Calculated properties

SnSi2Ge3 (space group P3m1), neutral Sn-on-Ge antisite (next to 1 Si and 3 Sn), 24-atom cell by r2SCAN => density of states within about 0.4 eV of the Fermi level 0.084 states/eV per atom
Sn2S3Se, sheet by r2SCAN => lattice constant a 3.714 Å, lattice constant b 12.85 Å, height between the outermost atoms 3.255 Å
CuPt-ordered In0.5Ga0.5As (space group R3m), (11-20) face, film thickness 10.4 Å by HSE06 => calculated band gap 1.41 eV [measured: In0.5Ga0.5As (alloy, F-43m): band gap = 0.72 eV (polycrystal, 300 K, direct, n = 5e16 to 2.5e18 cm-3, photoconductivity)]
HfZrO4 (space group I41/a), (110) surface, 5.4 Å film by LDA => calculated band gap 2.81 eV
InScO3 (space group C2/m), (100) face, film thickness 23.0 Å by PBEsol => surface energy 0.99 J/m2
PdCuGe4 (space group R-3m) by PET-OMat-S (machine-learned potential) => formation energy -0.04 eV/atom
L10 FePt (space group P4/mmm), (101) surface, 6.5 Å film by PBEsol => mean distance to the nearest neighbour 2.609 Å, distance between the film's outermost nuclei 4.292 Å, shortest distance between two atoms 2.607 Å
Mo2Pt3Pd (space group Pmm2), (110) face, film thickness 6.7 Å by PBEsol => mean distance to the nearest neighbour 2.663 Å, distance between the film's outermost nuclei 4.571 Å, shortest distance between two atoms 2.604 Å
CaMnSi (space group P4/nmm), (100) face, film thickness 3.9 Å by LDA (remark: doubtful: it includes the strain energy of another functional's geometry) => surface energy 1.50 J/m2
Cu2O (space group Pn-3m), (111) surface, 7.5 Å film by PBE => ionization potential 4.85 eV [measured: ionisation energy = 5.54 eV (cuprite, simple cubic, (111) face, 300 K, photoemission with 6 eV laser light)]
orthorhombic perovskite potassium niobate, neutral O vacancy defect (site 2 of 2), 30-atom supercell at -1% (100) epitaxial strain by PBEsol => mean outward shift of the defect site's first shell of neighbours 0.093 Å, largest shift of a host atom 0.137 Å
GaAlNP (space group P3m1), (11-20) face, film thickness 5.3 Å by WC => ionization potential 5.39 eV